MgCdZn2O4 [Pm, #6], gold-on-magnesium substitution, 1 in 4 / PBE / lattice parameter along the a axis: 5.493 Å / unit cell dimension b: 3.377 Å / unit-cell parameter c: 5.909 Å / mean dopant–neighbour distance over the 4 closest atoms: 2.372 Å / relative variation of the volume per atom: 2.191 %
Li4SSe [R-3m] / PET-OMat-S (machine-learned potential) (remark: without LO-TO splitting) / highest-frequency Γ mode without LO–TO splitting: 397 cm^-1
ZrWS3Se [P3m1, #156], neutral vacant tungsten site, 24-atom cell, from the pure elements / PBE (remark: doubtful: it includes the strain energy of another functional's geometry) / formation enthalpy: 5.41 eV
MgCuP [Pnma] / optB88-vdW / calculated E_gap (HOMO-LUMO): 0.000 eV
InGaS2, two-dimensional (2D) nanosheet / r2SCAN / calculated energy gap: 2.37 eV
Cd2STe(11-20) [P3m1, #156], 8.6 Å film / PBEsol / ionisation energy: 5.56 eV
Sb2SeTe2 [R3m, #160], two-dimensional (2D) nanosheet, 2 layers / r2SCAN+D3(BJ) (remark: doubtful) / electron affinity (EA): 3.98 eV
FeCoNi [Imm2], (010) surface, 7.0 Å film / PBEsol / vacuum work function: 4.75 eV
Pb4SnSeTe4(100) [Imm2, #44], 9.1 Å film / HSE06 / ionisation energy: 4.85 eV
WMoS2Se2 [P3m1, #156] / LDA+U / calculated width of the largest electronic gap close to EF: 0.388 eV / calculated E_gap (HOMO-LUMO): 0.388 eV; vs lab value: WMoS2Se2 (alloy, P63/mmc): optical gap 1.74 eV (nanostructure, UV-Vis absorbance)
TiSnS4 [P2/m], sheet, 2 layers / vdW-DF-cx (remark: doubtful) / DOS within ~0.2 eV of EF: 0.190 states/eV per atom
Zr2MoRh3 [R-3m, #166], neutral vacant rhodium site, 24-atom cell, from the pure elements / LDA (remark: doubtful: it includes the strain energy of another functional's geometry) / formation enthalpy: 3.40 eV
VCl3 [R-3] / PBE+D3(BJ) / lattice parameter along the a axis: 5.933 Å / unit-cell parameter c: 17.27 Å / theoretical density: 2.976 g/cm^3 / ⟨dNN⟩: 2.367 Å / average interlayer spacing: 5.758 Å; vs lab value: a = 6.01, c = 17.34 Å (single crystal), density 2.87 g/cm³ (X-ray density)
TiSiN2O(010) [Cc, #9], 8.7 Å film / HSEsol / electron affinity (EA): 2.97 eV
ZnGeN2(11-20) [R3m, #160], 6.4 Å film / PBE / electron affinity (EA): 4.94 eV
Li4SbVO6 [C2, #5], neutral oxygen interstitial, 36-atom cell, from the pure elements / PBE / formation enthalpy: 1.75 eV